GaGeS in C2/m, no. 12
functional: PET-OMat-S+D3(BJ) (machine-learned potential)
volume: 22.3 Å³ per atom

Mn in P63/mmc
functional: PBEsol
volume: 10.3 Å³ per atom
measured: Mn (I-43m): volume = 12.20 Å³/atom (diffraction)